DFT results

crystal  space group  system  measured  method  remark  result
PdCuAuGe  F-43m  at 5 GPa  -  r²SCAN  -  theoretical bandgap energy 0.00 eV
ZrTe2  P-3m1  -  density = 6.38 g/cm³, a = 3.95, c = 6.63 Å (octahedral, metal-rich sample)  PBE+D3(BJ)  -  calculated density 6.759 g/cm3; average distance from each atom to its closest neighbor 2.888 Å; a 3.875 Å; c-axis lattice parameter 6.544 Å; avg. NN distance at the Zr site (6 neighbors) 2.888 Å
KN3  P4/mmm  -  -  DFT-LDA  -  c44 -4.00 GPa
NaI  Fm-3m  -1.5% uniaxial strain along [111]  NaI (Fm-3m): highest zone-centre phonon = 115 cm⁻¹ (film, far-infrared transmission)  r²SCAN  doubtful: differences from other cells or methods may come from unequal k-meshes, smearings or other settings; without LO-TO splitting  highest Γ-point phonon frequency 116 1/cm
Th5Sn3  P63/mcm  -  -  GGA-PBEsol  without LO-TO splitting  highest Γ-point phonon frequency 157 1/cm
HfZrSnS6  P3m1  +2% biaxial strain in the (0001) plane  -  PET-OMat-S+D3(BJ) (machine-learned potential)  -  cell volume per atom 22.6 Å^3/atom
GdRu4Ga8  I4/mmm  +3% biaxial strain in the (001) plane  -  GGA-PBEsol  -  lattice strain perpendicular to the (001) planes -3.687 %
CSiGe2  R3m  -  -  GGA-PBEsol  doubtful: it includes the strain energy of another functional's geometry  formation energy 0.53 eV/atom
Ti2PdAg  Pmm2  -  -  EAM (force field)  without LO-TO splitting  highest Γ-point phonon frequency 252 1/cm
HfNbS4  -  sheet  -  WC  -  WF 5.52 eV
α-quartz germanium dioxide  -  +1.5% biaxial strain in the (11-20) plane  -  GGA-PBEsol  -  average electron effective mass 0.42 mₑ
Na4Mn4PAs3  P4mm  +1.6% biaxial strain in the (100) plane  -  DFT-LDA  -  total magnetic moment per atom 0.00 μ_B/atom
Sc2Pd3Al3  P-4m2  +2.25% biaxial strain in the (001) plane  -  DFT-LDA  -  D(E) averaged from about 0.2 eV below to about 0.2 eV above EF 0.788 states/eV per atom
GeSi3O8  Cmmm  -1.5% biaxial strain in the (010) plane  -  rigid-ion Morse (force field)  -  cell volume per atom 8.4 Å^3/atom
aluminum antimonide  F-43m  +3% uniaxial strain along [001]  unstrained AlSb (zincblende, F-43m): smallest direct gap = 2.22 eV  B3LYP  -  theoretical Eg^dir 2.743 eV
ZrTaTi2Si4  Pmmm  -  -  GGA-PBEsol  -  cell volume per atom 15.3 Å^3/atom
Li4CoF7  F-43m  -  -  r²SCAN  -  max. atomic spin moment ms 3.231 μ_B
CoPt3Cu2  P3m1  -1.5% biaxial strain in the (11-20) plane  -  revPBE  -  total magnetic moment per atom 0.38 μ_B/atom
Ge5Sn7  Pmm2  -  -  PET-OMAD-S (machine-learned potential)  -  formation energy 0.04 eV/atom
FePtNi3  I4mm  -  -  EAM (force field)  -  c44 108.6 GPa
HfTaNb2Si8  Imm2  -  -  r²SCAN  doubtful: it includes the strain energy of another functional's geometry  formation energy -0.39 eV/atom
MnFeCoNi9  Amm2  -  -  DFT-LDA  doubtful: it includes the strain energy of another functional's geometry  formation energy -0.01 eV/atom
Mg2SnSiN4  I-4  -2% biaxial strain in the (001) plane  -  GGA-PBEsol  -  directionally averaged hole effective mass (harmonic mean) 1.196 mₑ; energy difference ΔE with respect to the unstrained lattice 4.885 meV per atom; mean in-plane stress σ∥ (positive = tensile) -3.236 GPa
MgCd2SSe2  Imm2  -  -  WC  -  average electron effective mass 0.12 mₑ
LuInGa2O6  R3  on the lattice of ScInGa2O6  -  WC  -  theoretical bandgap energy 2.70 eV
In4PAsSb2  P3m1  -0.75% biaxial strain in the (0001) plane  -  GGA-PBEsol  -  cell volume per atom 30.0 Å^3/atom
gallium(II) sulfide  Fm-3m  on the lattice of GaSe  -  GGA-PBE  -  average distance from each atom to its closest neighbor 2.763 Å; avg. NN distance at the S site (6 neighbors) 2.763 Å
NbSi3C2Ge2  P3m1  -  -  GGA-PBE  -  calculated density 4.965 g/cm3; average distance from each atom to its closest neighbor 2.129 Å; a 3.107 Å; c-axis lattice parameter 13.86 Å; avg. NN distance at the Nb site (10 neighbors) 2.937 Å
InFe3O6  R3  -2% biaxial strain in the (0001) plane  -  GGA-PBEsol  -  max. atomic spin moment ms 3.708 μ_B; mean in-plane stress σ∥ (positive = tensile) -6.834 GPa
rock-salt ZrN  Fm-3m  -  -  GGA-PBEsol  -  D(E) averaged from about 0.2 eV below to about 0.2 eV above EF 0.329 states/eV per atom; average vF 10.30 10⁵ m/s
Ba4SrZr5O15  Cmmm  -  -  MACE-MPA-0 (machine-learned potential)  -  formation energy -3.37 eV/atom
h-yttrium orthoferrite  P63/mmc  +4.5% biaxial strain in the (0001) plane, other dimensions held  -  DFT-LDA  not the ground state  total magnetic moment per atom 0.72 μ_B/atom